Computed values

Ge
functional: DFT (r2SCAN)
V/N: 22.9 Å³/atom
expt.: volume = 22.64 Å³/atom (298 K, diffraction)

InGaAsSb (Pmm2), +1.2% uniaxial strain along [100]
functional: DFT (LDA)
V/N: 28.2 Å³/atom

WCr2Si6 (C222), +2% biaxial strain in the (001) plane
functional: DFT-PBEsol
V/N: 12.6 Å³/atom

BaEu<sub>2</sub>WO<sub>6</sub> (R-3)
functional: PBE+U
V/N: 16.6 Å³/atom

TiAl (P-6m2)
functional: DFT-PBEsol
V/N: 16.2 Å³/atom

LaTaO<sub>4</sub> (P2/c)
functional: SevenNet-0+D3(BJ) (machine-learned potential)
V/N: 13.8 Å³/atom
expt.: LaTaO4 (Cmc21): volume = 13.61 Å³/atom (diffraction)

InGaO<sub>3</sub> (R3c), [0001] axis strained uniaxially by +1.5%
functional: DFT-PBEsol
V/N: 11.1 Å³/atom
expt.: unstrained InGaO3 (P63/mmc): volume = 11.42 Å³/atom (diffraction)

ε-InSe, -2% (0001) biaxial strain
functional: PET-OMAD-S+D3(BJ) (machine-learned potential)
V/N: 26.6 Å³/atom